DFT results

Calculations on Mn substituting for Ru in RuS2 in Pnnm (1 in 8) with HSE06 yield a calculated widest gap near the Fermi level of 1.522 eV, a calculated gap between filled and empty levels of 1.522 eV, a net spin moment of the cell of 1 μB and a largest spin moment on one atom of 1.149 μB. In the lab, undoped RuS2 (Pa-3) shows a band gap of 1.3 eV (single crystal, optical).
Calculations on Mn3Co2Ni7 in P2/m with r2SCAN yield a lattice constant a of 5.031 Å, a lattice constant b of 3.590 Å and a lattice constant c of 7.869 Å.
Calculations on Zr3C2 in R-3c with PBEsol yield a lattice constant a of 5.704 Å and a lattice constant c of 16.06 Å.
With MACE-MPA-0 (machine-learned potential), we obtain for Li2ZnSi2O6 in P2 a shear modulus (Hill average) of 38.83 GPa, a Young's modulus (Hill average) of 102.2 GPa, a highest zone-centre vibration of the computed cell of 1031 cm⁻¹, a Poisson's ratio (Hill average) of 0.316, a longitudinal speed of sound in a polycrystal of 7.323 km/s and a transverse speed of sound in a polycrystal of 3.795 km/s.
With PBEsol, we obtain for the neutral nitrogen vacancy (V_N) (site 1 of 3) in Ga2AlN3 in Cmc2_1 (24-atom cell) a mean outward shift of the defect site's first shell of neighbours of -0.054 Å and a largest shift of a host atom of 0.097 Å.
Calculations on Re3Ir in I4/mmm with PBE (remark: doubtful: it includes the strain energy of another functional's geometry) yield a formation energy of -0.1 eV/atom.
With AM05, we obtain for CoCuSi2 in Pmc21 (remark: doubtful: it includes the strain energy of another functional's geometry) a formation energy of -0.3 eV/atom.
Calculations on Sc2InN3 in I4/mmm with HSE06 yield a calculated smallest direct gap of 1.591 eV.
With PBEsol, we obtain for Cs2Rb2Au7Sn2 in R3m a density of states within about 0.4 eV of the Fermi level of 0.256 states/eV per atom and an energy of mixing from Cs4Au7Sn2 and Rb4Au7Sn2 in the R-3m structure of 0.630 meV/atom.
With PBEsol, we obtain for a (111)-oriented surface of bcc elemental chromium (6.5 Å film) a work function of 4.3 eV. When Cr (Im-3m) is measured, the work function is 4.6 eV (clean surface).
Calculations on C substituting for B in ScCo3B2 in P6/mmm (8.33% C) with PBE yield a density of states within about 0.4 eV of the Fermi level of 0.551 states/eV per atom.
With PBEsol, we obtain for neutral interstitial nitrogen (N_i) in wurtzite aluminium nitride (48-atom cell) a calculated widest gap near the Fermi level of 2.252 eV and a calculated gap between filled and empty levels of 0.515 eV. In experiments on undoped AlN (adamantine, P63mc), the band gap is 6.2 eV (300 K).
With PBEsol, we obtain for a neutral silicon antisite on the platinum site (Si_Pt) in orthorhombic platinum monosilicide in Pnma (32-atom cell) a density of states within about 0.4 eV of the Fermi level of 0.284 states/eV per atom.
Calculations on neutral interstitial hydrogen (H_i) in NaCo5O3F5 in Cm (28-atom cell) with r2SCAN (remark: not the ground state) yield a net spin moment of the cell of 29 μB and a largest spin moment on one atom of 2.511 μB.
Calculations on a (11-20)-oriented surface of CuCrS2 (copper chromium disulfide) in R3m (6.9 Å film) with r2SCAN (remark: doubtful: it includes the strain energy of another functional's geometry) yield a surface energy of 0.8 J/m2.
Calculations on a freestanding sheet of BiSb3Se3Te3 in Pm (2 layers) with PBE+D3(BJ) (remark: doubtful) yield an ionization energy of 4.6 eV.
With vdW-DF-cx, we obtain for a neutral platinum antisite on the germanium site (Pt_Ge) in Pt6Ge2Si in P31m (27-atom cell, from the pure elements) (remark: doubtful: it includes the strain energy of another functional's geometry) a formation energy of 1.8 eV.
Calculations on a (010)-oriented surface of Ag2GeS3 in Cmc2_1 (7.0 Å film) with PET-MAD-S 1.6+D3(BJ) (machine-learned potential) yield a surface energy of 0.4 J/m2.
Calculations on Ta3Pb3SeS5 in P31m with LDA yield a volume of 21 Å³/atom.
Calculations on V substituting for Ti in Mg3Ti2O7 in Cmc21 (25% V) with HSE03 (remark: doubtful) yield a calculated widest gap near the Fermi level of 2.542 eV.
Calculations on the neutral sulfur vacancy (V_S) (next to 3 Sb) in BiSb3S2Te4 in Cm (30-atom cell, from the pure elements) with PBE+D3(BJ) yield a formation energy of 1.7 eV.
Calculations on TaAs (tantalum monoarsenide) in I4_1md with optB88-vdW yield a volume of 18 Å³/atom.
With LDA, we obtain for AgNiIn in I4mm a formation energy of 0.0 eV/atom.
Calculations on a freestanding sheet of SnSSe in C2/m (1 layer) with HSE06 yield an ionization energy of 6.7 eV.
With LAK, we obtain for a (110)-oriented surface of NbP (niobium monophosphide) in I4_1md (5.9 Å film) an ionization energy of 3.8 eV.
Calculations on chlorine incorporated on the selenium sublattice (Cl_Se) (site 2 of 5) in Cd3Mg3SSe5 in P3m1 (1 in 20) with PBE (remark: doubtful) yield a substitution energy of 0.5 eV.
Calculations on a (010)-oriented surface of WMo2AlN4 in Cm (4.6 Å film) with r2SCAN yield a work function of 3.5 eV.
Calculations on a (010)-oriented surface of TiMoCu2 in Pmn2_1 (9.6 Å film) with LDA yield a work function of 4.4 eV.
With optB88-vdW, we obtain for a neutral Se vacancy (site 3 of 3) in W2SSe3 in P3m1 (24-atom cell) a calculated widest gap near the Fermi level of 0.539 eV and a calculated gap between filled and empty levels of 0.539 eV.
Calculations on a (100)-oriented surface of SnGeSi in Ima2 (6.2 Å film, hydrogen-capped) with PBEsol yield an electron affinity of 3.5 eV.
Calculations on AsVO4 in Cmcm with revTPSS (remark: doubtful: it includes the strain energy of another functional's geometry) yield a formation energy of -1.6 eV/atom.
With rev-vdW-DF2, we obtain for a freestanding sheet of Sn2SSe3 in P2_1/m (2 layers) an ionization energy of 6.1 eV.